DFT results

Crystal, Symmetry, Case, experiment, Functional, Result
Ba₃V₂O₈, R3̄m, -0.75% uniaxial deformation along [11̄00], unstrained Ba3V2O8 (R-3m): volume = 15.88 Å³/atom (diffraction), r2SCAN, mean atomic volume 16 Å^3/atom
KNa₂TlBr₃Cl, Pm, -, -, PBEsol, Hill-averaged shear modulus G_H 9.53 GPa; E_VRH 24.68 GPa; highest zone-center phonon frequency of the computed cell 170.9 cm-1; alloy formation enthalpy from the P2/m parent compounds KNa₂TlCl₄ and KNa₂TlBr₄ 4.263 meV atom⁻¹; VRH Poisson's ratio 0.294; v_L (polycrystal) 2.867 km/s